Ca<sub>2</sub>Sr<sub>2</sub>NaB<sub>3</sub>N<sub>6</sub> in Fmmm
functional: PBEsol
lowest zone-center optical phonon frequency (negative if imaginary): 79.47 cm⁻¹
orientationally averaged electronic relative permittivity ε<sub>r</sub>,∞: 4.301
mean long-wavelength refractive index: 2.074

Pb2TiO4 in I4/mmm, at 12 GPa
functional: SevenNet-l3i5 (machine-learned potential)
cell volume per atom: 13.4 Å3/atom

Ni<sub>3</sub>CoFe in Cmcm
functional: SOGGA
calculated band gap: 0.00 eV

MnCuSr<sub>2</sub>O<sub>3</sub>Se in P4/nmm
functional: r2SCAN
near-Fermi-level density of states (DOS, window half-width ≈ 0.4 eV): 0.210 states/eV per atom
spin polarization P close to the Fermi level: 63.43 %
highest spin moment of any atom: 3.681 μB
expt.: ordered moment = 3.76 μB (for Mn, neutron powder diffraction)

CrAs2 in Pnnm, spins parallel
functional: r2SCAN
highest spin moment of any atom: 1.982 μB

PtSn<sub>3</sub>S<sub>6</sub>Se<sub>2</sub> in C2/m
functional: r2SCAN+rVV10
ΔE<sub>f</sub>: -0.53 eV atom⁻¹

BiNaRb<sub>2</sub> in P6<sub>3</sub>/mmc
functional: r2SCAN
elastic-constant Debye temperature T<sub>D</sub>: 134.0 K

Hg<sub>2</sub>Pd<sub>4</sub>Mg<sub>3</sub> in P-3m1
functional: HSE06
near-Fermi-level density of states (DOS, window half-width ≈ 0.2 eV): 0.291 states/eV per atom